Calculated properties

rev-vdW-DF2 run on RbCu2VS4 (Ama2) finished: lattice parameter a = 7.326 Å, unit-cell parameter b = 18.115 Å, cell length c = 5.388 Å; vs experiment: a = 7.382, b = 18.187, c = 5.413 Å (293 K, diffraction, on the paper's own axes)
optB88-vdW run on β-MgMoO4 finished: computed E_gap = 3.6 eV; vs experiment: optical gap = 4.97 eV (the energy at which the edge's Urbach tails converge, from 100 to 500 K, by optical absorption, on a single crystal)
DFT-LDA run on cubic Lu2O3 finished: lattice parameter a = 10.209 Å; vs experiment: a = 10.391 Å
B3LYP run on Ni2SiO4 spinel finished: lattice parameter a = 8.114 Å; vs experiment: a = 8.044 Å (296 K, diffraction)